DFT results

G0W0 with spin-orbit coupling predicts that CsLaCd2Te2S2 in R-3m, #166 has a theoretical band gap of 2.58 eV. r2SCAN+U predicts that Co7O8 in P1 has a density of 4.77 g/cm³, an energy above competing phases of 142 meV/atom and a states at Fermi level of 0.15 per eV per atom. r2SCAN predicts that a (101)-oriented surface of YPtSi3 in I4mm, #107 has a surface energy of 1.14 J/m². HSEsol predicts that ZnSiSb2 in I-42d, #122 has a theoretical least direct gap of 1.38 eV, a density of 5.22 g/cm³ and an energy above competing phases of 40 meV/atom. r2SCAN+rVV10 predicts that 1T-germanium diiodide has a shear modulus of 11 GPa and a Young's modulus of 27 GPa. r2SCAN, with independent particles gives Zr5Ge3 in P63/mcm, #193 a film's extinction coefficient k at 365 nm of 2.17 and a film's refractive index n at 365 nm of 2.57. HSE06 gives LuPaO4 in P4/mmm, #123 a formation energy of -3.84 eV per atom. Measurements on ZrSiO4 (I41/amd) find a highest zone-centre phonon of 1008 cm⁻¹ (zircon, tetragonal, Raman spectroscopy). r2SCAN predicts that zircon-type ZrSiO4 has a highest vibration at Γ, without the longitudinal shift of 1011 cm⁻¹, a share of the strongest infrared line between 770 and 1250 cm⁻¹ in the strength of all of 40 %, a strength of the strongest infrared line between 770 and 1250 cm⁻¹ of 2537 km/mol per formula unit, a strength per volume of all the infrared lines between 770 and 1250 cm⁻¹ of 54.76 km/mol per Å³ and a strongest infrared line between 770 and 1250 cm⁻¹ of 868 cm⁻¹.